formula, symmetry, system, functional, MLIP-BTE fraction of phonon thermal conductivity arising from intermode tunneling at 300 K [%], "relative contribution of four-phonon processes to the scattering of heat-carrying modes at 300 K, from the Boltzmann transport equation with a machine-learned potential [%]", thermal-conductivity-weighted median phonon mean free path at 300 K from the BTE with a machine-learning interatomic potential [nm], "a-axis lattice thermal conductivity at 300 K (BTE, machine-learned potential) [W/m·K]", "κ_L along b at 300 K (BTE, MLIP) [W/m·K]", c-axis lattice thermal conductivity at 300 K from the Boltzmann transport equation with a machine-learned potential [W/m·K], experimental value
AlAsO4, I41md, temperature: 300, "Boltzmann equation in PET-MAD, on a structure that the potential relaxed and DFT didn't", 2.11, 2.8, 67.6, 24.36, 24.36, 31.12, -
SiB2O5, P3_121, temperature: 300, "Boltzmann equation in PET-MAD, on a structure that the potential relaxed and DFT didn't", 8.38, 16.9, 13.2, 4.88, 4.88, 2.82, -
TlAu3S2, Ima2, temperature: 300, "Boltzmann equation in PET-MAD, on a structure that the potential relaxed and DFT didn't", 31.00, 18.0, 6.1, 0.63, 0.32, 0.40, -
CaMnAl2O6, C2/m, temperature: 300, "Boltzmann equation in PET-MAD, on a structure that the potential relaxed and DFT didn't", 4.27, 4.3, 23.5, 11.20, 10.77, 6.33, -
rhombohedral LaAlO3, -, temperature: 300, "Boltzmann equation in PET-MAD, on a structure that the potential relaxed and DFT didn't", 7.00, 7.0, 5.4, 11.65, 11.65, 13.12, "thermal conductivity 0.32 W/(cm K) (single crystal, substrate at superconducting YBCO bolometer operating temperature)"
AgBe2AlO4, R-3m, temperature: 300, "Boltzmann equation in PET-MAD, on a structure that the potential relaxed and DFT didn't", 0.52, 5.5, 40.5, 86.49, 86.49, 19.47, -
Hf2NiCuAlSn, Pmm2, temperature: 300, "Boltzmann equation in PET-MAD, on a structure that the potential relaxed and DFT didn't", 0.59, 4.8, 96.8, 9.94, 9.75, 8.58, -
BiMnO3, C2/c, temperature: 300, "Boltzmann equation in PET-OMat, on a structure that the potential relaxed and DFT didn't", 33.99, 16.8, 10.8, 1.93, 1.46, 1.39, -
CaTe2, Pa-3, temperature: 300, "Boltzmann equation in PET-MAD, on a structure that the potential relaxed and DFT didn't", 12.15, 11.2, 6.5, 0.87, 0.87, 0.87, -
ZrSnO4, Cmmm, temperature: 300, "Boltzmann equation in PET-MAD, on a structure that the potential relaxed and DFT didn't", 0.98, 4.0, 53.9, 25.49, 23.31, 38.08, -
Ag3Cd3Ga11Te20, R3, temperature: 300, "Boltzmann equation in PET-MAD, on a structure that the potential relaxed and DFT didn't", 13.87, 12.1, 117.6, 0.69, 0.69, 0.84, -
InGaO3, P63/mmc, temperature: 300, "Boltzmann equation in PET-MAD, on a structure that the potential relaxed and DFT didn't", 1.33, 4.2, 87.8, 24.62, 24.62, 18.47, -
NiAl2O4, P4_122, temperature: 300, "Boltzmann equation in PET-OMat, on a structure that the potential relaxed and DFT didn't", 2.00, 2.0, 158.3, 27.37, 27.37, 30.50, -
CuGaTe2, I-42d, temperature: 300, "Boltzmann equation in PET-MAD, on a structure that the potential relaxed and DFT didn't", 1.12, 15.3, 190.8, 12.25, 12.25, 12.14, "thermal conductivity 5.5 W/(m K) (polycrystal, 97% dense, 300 K, absolute steady-state method), thermal conductivity 0.064 W/(cm K) (chalcopyrite)"
SrCu2O2, I4_1/amd, temperature: 300, "Boltzmann equation in PET-MAD, on a structure that the potential relaxed and DFT didn't", 14.40, 18.6, 8.5, 2.23, 2.23, 2.45, -
ZnAlGeP3, Cm, temperature: 300, "Boltzmann equation in PET-MAD, on a structure that the potential relaxed and DFT didn't", 0.19, 7.6, 419.5, 29.00, 33.88, 27.54, -
Ru3IrSb6As3Te3, R3, "temperature: 300, grain: 50", "Boltzmann equation in PET-MAD, on a structure that the potential relaxed and DFT didn't", 1.00, 2.5, 169.1, 9.59, 9.59, 10.26, -
RhIrP2Te2, P2_1, temperature: 300, "Boltzmann equation in PET-MAD, on a structure that the potential relaxed and DFT didn't", 0.16, 2.8, 125.9, 22.07, 26.97, 24.65, -
Lu3VO6, Ia-3, temperature: 300, "Boltzmann equation in PET-OMat, on a structure that the potential relaxed and DFT didn't", 24.24, 2.9, 17.5, 3.11, 3.11, 3.11, -
Hf6O6N6Te, R-3, temperature: 300, "Boltzmann equation in PET-MAD, on a structure that the potential relaxed and DFT didn't", 7.49, 5.2, 48.1, 6.99, 6.99, 7.27, -
CdSiAs2, I-42d, "temperature: 300, grain: 50", "Boltzmann equation in PET-MAD, on a structure that the potential relaxed and DFT didn't", 1.40, 13.2, 234.5, 8.72, 8.72, 8.17, -
KBaSb, P63/mmc, temperature: 300, "Boltzmann equation in PET-MAD, on a structure that the potential relaxed and DFT didn't", 11.11, 14.4, 8.3, 0.92, 0.92, 1.14, -
ZnGa2O4, Fd-3m, temperature: 300, "Boltzmann equation in PET-MAD, on a structure that the potential relaxed and DFT didn't", 3.50, 3.3, 117.7, 21.06, 21.06, 21.06, "thermal conductivity 19.46 W/(m K) (polycrystal, 295 K), thermal conductivity 22.9 W/(m K) (single crystal, 295 K, 2-omega method)"
ZnGa2HfN4, Pmn2_1, temperature: 300, "Boltzmann equation in PET-MAD, on a structure that the potential relaxed and DFT didn't", 0.38, 3.3, 256.4, 44.72, 39.43, 39.39, -